DFT results

* TiCl₃ (001) surface [C2/c], outermost layer 3 Cl, subsurface 2 Ti, pattern: 1 of 2 that end so, from the bulk band edges: r2SCAN+U+rVV10 E_vac − E_VBM 6.59 eV
* HT-clinoenstatite MgSiO₃ (110) surface, outermost layer O, subsurface Mg, from the bulk band edges: r2SCAN E_vac − E_VBM 7.92 eV
* InGa₂AlO₆ (110) surface [C2/c], outermost layer O, subsurface In, from the bulk band edges: HSE06 E_vac − E_VBM 7.90 eV
* K₃SmAs₂S₈ (110) surface [C2/c], outermost layer a half layer of K, subsurface As, from the bulk band edges: HSE06 (remark: 4f levels left out) E_vac − E_VBM 6.22 eV
* Yb₂MgS₄ (100) surface [Fd3̄m], outermost layer a half layer of Mg, subsurface Yb₂S₄, from the bulk band edges: r2SCAN E_vac − E_VBM 5.76 eV
* VO (010) surface [Pmmn], outermost layer VO, subsurface VO, from the bulk band edges: r2SCAN+U E_vac − E_VBM 2.17 eV
* CuSeO₄ (101̄) surface [P2₁/m], outermost layer a half layer of Cu, subsurface O, from the bulk band edges: r2SCAN E_vac − E_VBM 7.43 eV
* M-LiTa₃O₈ (221̄) surface, outermost layer O, subsurface O, 2 O, O, O and LiTa₃, from the bulk band edges: r2SCAN E_vac − E_VBM 8.03 eV
* Ag₂MgSiS₄ (110) surface [I4̄], outermost layer a half layer of AgMg, subsurface S, from the bulk band edges: HSE06 E_vac − E_VBM 6.90 eV
* Mg₂Co₃O₈ (010) surface [P1̄], outermost layer O, subsurface O and Mg, from the bulk band edges: HSE06 E_vac − E_VBM 7.61 eV
* rhombohedral K₂Sn₂O₃ (011̄5) surface, outermost layer a half layer of KO, subsurface Sn, from the bulk band edges: HSE06 E_vac − E_VBM 3.50 eV
* Y3GaS6 [Cmc21], (110) surface, ending in S over Y, S and S, from the bulk band edges: HSE06 E_vac − E_VBM 6.45 eV
* Ca3Ti2O7 [I4/mmm], (001) surface, ending in O over Ca, from the bulk band edges: HSE06 E_vac − E_VBM 5.48 eV
* Ag₂InGaTe₄ (001) surface [I4̄], outermost layer a half layer of Te, subsurface AgIn, from the bulk band edges: HSE06 E_vac − E_VBM 4.90 eV
* gamma-TeO₂ (001) surface, outermost layer O, subsurface Te, from the bulk band edges: HSE06 E_vac − E_VBM 6.15 eV
* vacancy-ordered double perovskite Cs₂SnI₆ (111) surface, outermost layer CsI₃, subsurface Sn, from the bulk band edges: r2SCAN+rVV10 E_vac − E_VBM 5.81 eV [measured: Cs2SnI6 (Fm-3m): ionisation energy 5.94 eV (powder, 300 K, UPS)]
* MgScRhO₄ (001) surface [Imma], outermost layer a half layer of Mg, subsurface Sc₂O₄, from the bulk band edges: r2SCAN E_vac − E_VBM 4.01 eV
* Cs₃MgH₅ (101) surface [I4/mcm], outermost layer a half layer of H, subsurface H and Cs, from the bulk band edges: r2SCAN E_vac − E_VBM 3.91 eV
* LiSr3SbO6 [R-3c], (01-12) surface, ending in half a plane of LiSr over O, from the bulk band edges: HSE06 E_vac − E_VBM 4.36 eV
* AgNb₂PS₁₀ (100) surface [C2/c], outermost layer S, subsurface Ag, from the bulk band edges: r2SCAN+rVV10 E_vac − E_VBM 5.52 eV
* Eu₂PdH₄ (001) surface [Pnma], outermost layer EuPdH, subsurface H, from the bulk band edges: r2SCAN E_vac − E_VBM 2.45 eV
* Mg₂CdSe₃ (101) surface [Cc], outermost layer Mg₂CdSe₃, subsurface Mg₂CdSe₃, from the bulk band edges: HSE06 E_vac − E_VBM 6.70 eV
* kyanite (Al2SiO5) [P-1], (001) surface, ending in 2 O over Al and O, from the bulk band edges: HSE06 E_vac − E_VBM 8.95 eV
* ThPtSn [F-43m], (100) surface, ending in half a plane of Pt over ThSn, from the bulk band edges: HSE06 E_vac − E_VBM 4.38 eV
* Na2TiF6 [P321], (10-10) surface, ending in F over F, from the bulk band edges: HSE06 E_vac − E_VBM 11.07 eV
* MgB₉N (101̄1) surface [R3̄m], outermost layer 3 B, subsurface B, from the bulk band edges: HSE06 E_vac − E_VBM 5.46 eV
* Ag2MgSnSe4 [I-42m], (103) surface, ending in Ag over Se and Mg, from the bulk band edges: r2SCAN+rVV10 E_vac − E_VBM 5.52 eV
* chalcopyrite AgInS₂ (110) surface [I4̄2d], outermost layer AgInS₂, subsurface AgInS₂, from the bulk band edges: HSE06 E_vac − E_VBM 6.37 eV
* UOF₄ (101̄0) surface [R3m], outermost layer a half layer of F, subsurface 2 O, from the bulk band edges: HSE06 E_vac − E_VBM 11.56 eV
* Nd₃TaO₇ (110) surface [C222₁], outermost layer O, subsurface 2 O, from the bulk band edges: r2SCAN (remark: 4f levels left out) E_vac − E_VBM 6.12 eV
* MgB₇ (110) surface [Imma], outermost layer Mg, subsurface 2 B, from the bulk band edges: r2SCAN E_vac − E_VBM 4.84 eV
* Ba3(PO4)2 [R-3m], (01-15) surface, ending in 3 O over O, from the bulk band edges: HSE06 E_vac − E_VBM 7.21 eV